With r²SCAN, we obtain for SrAuAl₂ (Cmcm, #63) an interband ε2 (3 eV) of 12 and an interband ε2 (5 eV) of 4.6. Calculations on BaMgBiI (R-3m, #166) with r²SCAN+rVV10 yield an electron effective mass of 0.39 electron masses. Experimentally, BaSO4 (barite, Pnma) has a refractive index of 1.636. Experimentally, BaSO4 (baryte, Pnma) has a refractive index of 1.648 (at 589.3 nm). With r²SCAN shifted to the HSE06 gap, we obtain for BaSO₄ (I4₁/amd, #141) a refractive index at 589 nm (across c) of 1.69 and a refractive index at 589 nm (along c) of 1.68. With r²SCAN, we obtain for RaZrV₂O₈ (P-3m1, #164) a distance to the next valence band of 0.11 eV. Calculations on BaY₂Si₂S₈ (Cc, #9) with r²SCAN yield a distance to the next valence band of 0.00 eV. With r²SCAN, we obtain for TiTaNb₃ (C2/m, #12) a colour CIELAB (L*) of 76, a colour CIELAB (a*) of 3, a colour CIELAB (b*) of -1 and a colour CIELAB (C*) of 3. Calculations on Mn5SiP2 (Immm) with r²SCAN yield an electrons per atom (filled shells, Mn 3d) of 5.8, a band centre from the Fermi level (filled shells, Mn 3d) of -2.73 eV, an electrons per atom (filled shells, Si 3p) of 3.3, a band centre from the Fermi level (filled shells, Si 3p) of -3.59 eV, an electrons per atom (filled shells, P 3p) of 4.0 and a band centre from the Fermi level (filled shells, P 3p) of -4.48 eV. Calculations on CuZnS2 (R3m) with r²SCAN yield a nearest neighbours (Cu–S) of 2.26 Å and a nearest neighbours (Zn–S) of 2.30 Å. Calculations on Y₂IrB₁₀ (Pbam, #55) with r²SCAN (remark: metallic, and in good metals electrons carry most of the heat) yield a bulk over shear modulus of 1.71, a longitudinal sound speed of 7.73 km/s, a transverse sound speed of 4.43 km/s, a mean sound speed of 4.92 km/s, a Debye temperature of 674 K and a minimum lattice thermal conductivity of 2.0 W/(m K). Experiment gives ErTiGe (P4/nmm) a volume of 20.22 Å³/atom (diffraction). With r²SCAN, we obtain for ErTiGe (P4/nmm, #129) a volume of 20.5 Å³ per atom. With r²SCAN, we obtain for Zr6FeSn2 (P-62m) a nearest neighbours (Zr–Fe) of 2.62 Å and a nearest neighbours (Zr–Sn) of 3.02 Å. Calculations on Ca2(SO4)2·H2O (C2) with r²SCAN yield a distance to the next valence band of 0.00 eV. Calculations on La2Au3Ga (Pmm2) with r²SCAN yield a resistivity times mean free path along worst axis of 25.0 ×10⁻¹⁶ Ω m². Calculations on Mg₄CuGa₅ (I4, #79) with r²SCAN yield a unscreened plasma energy of free electrons of 4.21 eV, a least unscreened plasma energy over polarisations of 4.13 eV, a lowest plasmon of 13.17 eV, a plasmonic quality −ε1/ε2 at 633 nm of 0.19, a sunlight absorbed by an opaque piece of 33 % and a daylight through a 10 nm film of 11 %. With r²SCAN, we obtain for TlFeHfS₃ (Cmcm, #63) a states at the Fermi level of 0.21 per eV per atom. With r²SCAN+rVV10, we obtain for Ba₄BiAsO (Cmcm, #63) an elastic constant (C11) of 74.8 GPa, an elastic constant (C12) of 23.8 GPa, an elastic constant (C13) of 24.9 GPa, an elastic constant (C22) of 63.6 GPa, an elastic constant (C23) of 20.4 GPa and an elastic constant (C33) of 74.1 GPa.